- Nb1 O5 Ta1 (Cm): HSE06 calculated minimum direct band gap 4.259 eV
- As1 In4 P2 Sb1(010) slab (Cm), film thickness 8.7 Å: PBE ionization potential (IP) 4.9 eV
- Co1 Fe1, slab model of the (100) surface, approximately 8 Å thick, with Pt on the outermost Fe sites: PBE+rVV10L electronic DOS in a window of about ±0.2 eV centered on the Fermi energy 1.067 states/eV per atom, largest atomic spin magnetic moment 2.785 μ_B
- Hf3 O8 Sn1 (P3m1), neutral tin-on-hafnium antisite defect (Sn_Hf) (site 3 of 3), 36-atom supercell, referenced to the pure elements: LDA (remark: doubtful) E_f 6.4 eV
- Ag3 Au1 (Cmmm), neutral silver-on-gold antisite defect (Ag_Au), supercell of 32 atoms: LDA mean outward displacement of first-shell atoms from the defect site -0.005 angstrom, maximum displacement of a host atom from its unrelaxed position 0.010 angstrom
- wurtzite CdS: PET-OMAD-S+D3(BJ) (machine-learned potential) formation energy -0.7 eV/atom; vs experiment: formation enthalpy -34.5 kcal/mol, or -0.748 eV/atom (α, wurtzite, 298 K)
- In2 N4 Sc1 Y1 (Pmm2): PBEsol one-third of the trace of the high-frequency dielectric tensor 9.335, mean long-wavelength refractive index 3.055
- K4 P2 Zn1 (R3̄m), neutral phosphorus vacancy defect (v_P), biaxial ε∥ = +1% on (0001), 28 atoms/cell: PBEsol (remark: doubtful: the moment doesn't fit the electron count, so bands are partly filled on this k-mesh) total spin magnetic moment of the cell 0.750 μ_B, largest atomic spin magnetic moment 0.020 μ_B
- Ruddlesden–Popper KLaTiO₄(100) slab, film thickness 7.6 Å: r2SCAN ionization potential (IP) 4.8 eV
- cubic RbBH4 (F-43m), (001) surface, 13.9 Å film: HSE06 calculated minimum direct band gap 6.735 eV
- Cr2 Si2 Th1 (I4/mmm): optB86b-vdW electronic DOS in a window of about ±0.4 eV centered on the Fermi energy 0.837 states/eV per atom, largest atomic spin magnetic moment 2.198 μ_B; vs experiment: ordered moment 1.2 μB (for Cr, give or take 0.15, at 1.5 K, by neutron diffraction, on a powder)
- TiRuO4 (Cmmm), (010) surface, 10.0 Å film: revPBE (remark: doubtful: it includes the strain energy of another functional's geometry) surface energy γ 0.5 J/m²
- MAX-phase Ta₂GaC: WC electronic DOS in a window of about ±0.4 eV centered on the Fermi energy 0.345 states/eV per atom
- Co1 Mo2 (I4/mcm): PBEsol electronic DOS in a window of about ±0.2 eV centered on the Fermi energy 1.056 states/eV per atom, isotropic shear modulus μ (Hill approximation) 118.1 GPa, modulus of elasticity (Hill average) 311.5 GPa, C11 428.4 GPa, C12 231.0 GPa, C13 196.9 GPa
- Se8 Ti1 Zr3 (Pmm2), free-standing 2D crystal, 2-layer stack: LDA calculated minimum direct band gap 0.440 eV
- Mg2 O6 Si1 Ti1 (R3), neutral titanium vacancy defect (v_Ti), supercell of 40 atoms: r2SCAN total spin magnetic moment of the cell 4.002 μ_B, largest atomic spin magnetic moment 0.594 μ_B